Computed values

1. orthorhombic Sc2HfO5 (Cmc21, No. 36): DFT (r2SCAN) volume per atom 13.4 Å3/atom
2. hexagonal SrBi2O(BO3)2 (P63/m, No. 176): DFT (r2SCAN) magnetic moment per atom 0.00 Bohr magnetons per atom
3. triclinic sodium ferrate(IV) (P-1, No. 2): hybrid DFT (HSE06) calculated VBM–CBM gap 2.51 eV
4. tetragonal HgZn3Te4 (I-42m, No. 121): hybrid DFT (HSE06) calculated VBM–CBM gap 1.63 eV
5. monoclinic In31MoTe16S32 (Cm, No. 8): r2SCAN+rVV10 heat of formation -0.59 eV per atom
6. tetragonal CuPdS2 (P42/mmc, No. 131), neutral S vacancy, S-rich limit: DFT (r2SCAN) formation energy 2.04 eV
7. trigonal As2Te (P-3m1, No. 164): r2SCAN+D4 bulk elastic modulus 38 GPa
8. cubic In3AlAs4 (P-43m, No. 215), substitutional Cr on the In site: the study of a defect (r2SCAN+rVV10, against HSE06's band edges) mid-gap defect formation energy in the most favourable chemical-potential limit 1.46 eV
9. hexagonal CeCuSn (P63/mmc, No. 194): DFT (r2SCAN) volume per atom 24.4 Å3/atom; vs experiment: volume 23.84 Å³/atom (diffraction)
10. rhombohedral Ba2ZnMoO6 (R-3m, No. 166): r2SCAN+U volume per atom 13.8 Å3/atom
11. monoclinic silver niobate (110) surface (C2/m, No. 12): r2SCAN+rVV10 EA (semi-local DFT) 5.01 eV, E_vac − E_VBM (semilocal DFT) 7.02 eV
12. SrPd2Ga3 (P6/mmm), (10-10) surface: DFT (r2SCAN) (remark: on the SrGa side of (10−10), S next to Sr, H to Ga and Sr) energy of dissociatively adsorbed H2S with adjacent fragments, using the r²SCAN functional -1.82 eV